DFT results

A S_Se center in BeSe2Zn in P-4m2 (1/16 substitution) was studied in PBEsol, where its substitution energy E_sub equals -0.40 eV.
Within PBEsol, a Si_As center in AsCNbTa in P-3m1 (1/8 substitution) is found to have a substitution energy E_sub of 0.38 eV.
Within r²SCAN+SOC, an Ar_i[0] center in AsSc2Se in P4/mmm (supercell size: 32 atoms) is found to have a near-Fermi-level density of states (DOS, window half-width ≈ 0.4 eV) of 0.406 states/eV per atom.
a KSbSr(10-10) slab in P63/mmc (15.0 Å thick layer) was studied in PBEsol (remark: doubtful), where its work function φ equals 3.57 eV.
Within optB88-vdW, CaCu4Si3 in P4/mmm is found to have a near-Fermi-level density of states (DOS, window half-width ≈ 0.4 eV) of 0.366 states/eV per atom.
an O4ScY(010) slab in Cm (5.3 Å thick layer) was studied in PBEsol, where its specific surface energy equals 1.38 J/m2.
Within PBEsol, a CaPd2Sb(001) slab in Pnma (9.1 Å thick layer) is found to have a work function φ of 3.94 eV.
a L12 Rh3Sc(311) slab (7.0 Å thick layer) was studied in r²SCAN+rVV10, where its near-Fermi-level density of states (DOS, window half-width ≈ 0.2 eV) equals 0.990 states/eV per atom.
Eu2MgO7Si2 in P-421m was studied in HSE06, where its near-Fermi-level density of states (DOS, window half-width ≈ 0.4 eV) equals 0.000 states/eV per atom and its maximum site-projected spin moment equals 6.887 Bohr magnetons.
Cs3H8Pd2Rb in P-4 was studied in mBEEF, where its E_f equals -0.39 eV atom⁻¹.
Within PBEsol, a (101)-oriented film of BMg2Pd2Pt4 (roughly 9 Å in thickness, a {111} face of the cubic parent, outermost magnesium substituted with cadmium) is found to have a mean nearest-neighbour distance of 2.231 Å, a separation of the outermost nuclei along the surface normal of 7.323 Å and a substituent–host nearest-neighbor distance in the film of 2.818 Å.
Within PBEsol, Ag2Al2Co in R3m is found to have a near-Fermi-level density of states (DOS, window half-width ≈ 0.2 eV) of 0.582 states/eV per atom, a near-EF spin polarization of -31.06 %, a Hill shear modulus of 41.17 GPa, a Hill-averaged Young's modulus of 111.1 GPa, a C11 of 189.5 GPa and a C12 of 109.6 GPa.
Within N12, a CdCl6InRb(11-20) slab in P312 (10.0 Å thick layer) is found to have a conduction band minimum below the vacuum level of 4.00 eV.
a Mg2SeTe(110) slab in P4/mmm (8.6 Å thick layer) was studied in HSEsol, where its conduction band minimum below the vacuum level equals 3.92 eV.
Within PBEsol, Al2C6HfNb7 in P3m1 is found to have a near-Fermi-level density of states (DOS, window half-width ≈ 0.4 eV) of 0.243 states/eV per atom.
The (001) surface of V2Pd5 in C2/c (10.5 Å film) was studied in HISS, where its calculated Eg equals 0.00 eV.
Within PBEsol, Au2CaGeS2Se2 in C2 is found to have a me* of 0.30 m0.
Within PBEsol+DMFT, a neutral Hf-on-V antisite in Hf5VC2N4 in P3m1 (48-atom cell) is found to have a highest long-lived on-site d-electron moment in the paramagnetic (PM) phase of 0.355 Bohr magnetons and a maximum short-time (τ = 0) d-shell moment of 1.810 Bohr magnetons.
Within r²SCAN, a Va_Sc[0] center in Pt2Sc3Sn3 in P31m (supercell size: 24 atoms) is found to have a mean radial displacement of the defect's first coordination shell (positive outward) of -0.092 Å and a max. displacement of host atoms of 0.306 Å.
Within PBEsol+DMFT, a Mn_Pt center in B20 AlPt in P213 (Mn doping level: 6.25%) is found to have a highest long-lived on-site d-electron moment in the paramagnetic (PM) phase of 3.315 Bohr magnetons and a maximum short-time (τ = 0) d-shell moment of 3.479 Bohr magnetons.
Within PBEsol, the (001) surface of SrLaCo in Cmcm (3.9 Å film) is found to have a near-Fermi-level density of states (DOS, window half-width ≈ 0.2 eV) of 1.002 states/eV per atom.
Within HLE17, OsP4Ru in P2/m is found to have a me* of 0.78 m0.
Within r²SCAN, AlCo2Ga3 in Pn-3m is found to have a near-Fermi-level density of states (DOS, window half-width ≈ 0.4 eV) of 0.597 states/eV per atom and a mixing enthalpy with respect to Fm-3m CoAl2 and Fm-3m CoGa2 of -6.295 meV per atom.
Within r²SCAN, HfNbTe8Zr2 in P-1 is found to have a near-Fermi-level density of states (DOS, window half-width ≈ 0.4 eV) of 0.414 states/eV per atom.
a Hg3STe2(010) slab in Cmc21 (7.7 Å thick layer) was studied in LDA, where its VBM depth below vacuum equals 5.35 eV.
Within r²SCAN, a Mo_Cr center in CrTa3W4 in P4/mmm (1/4 substitution) is found to have a cell parameter a of 3.182 Å, a unit-cell edge length c of 12.77 Å, an average bond length at the dopant site (8 nearest neighbors) of 2.710 Å and a ΔV/V (per-atom volumes) of 0.793 %.
Within AM05, a P_Se center in wurtzite MgSe (1/24 substitution) is found to have a total spin magnetic moment of the cell of 0.997 Bohr magnetons and a maximum site-projected spin moment of 0.270 Bohr magnetons.
A Sb_In[0] center (next to 4 Sb) in Al4As4In3Sb3 in P1 (supercell size: 42 atoms) was studied in r²SCAN (remark: doubtful: the k-points may have missed a band edge, or a crossing of bands), where its calculated E_gap (HOMO-LUMO) equals 0.190 eV.
Within HSE06, AgInSe2 in Pna21 is found to have an average volume per atom of 28.3 Å³ per atom. Experiment gives AgInSe2 (I-42d) a volume of 27.27 Å³/atom (diffraction).
Within r²SCAN, a neutral Nb-on-Al antisite in NbMo11Al4 in I-42m (32-atom cell) is found to have a near-Fermi-level density of states (DOS, window half-width ≈ 0.4 eV) of 0.448 states/eV per atom.
Within SevenNet-l3i5+D3(BJ) (machine-learned potential), As4CoIr3Ti4 in P-43m is found to have a shear sound speed (polycrystalline) of 1.853 km/s and a Debye temperature derived from elastic moduli of 244.4 K.
SZr in P4/nmm was studied in GFN1-xTB (tight binding), where its near-Fermi-level density of states (DOS, window half-width ≈ 0.4 eV) equals 3.296 states/eV per atom.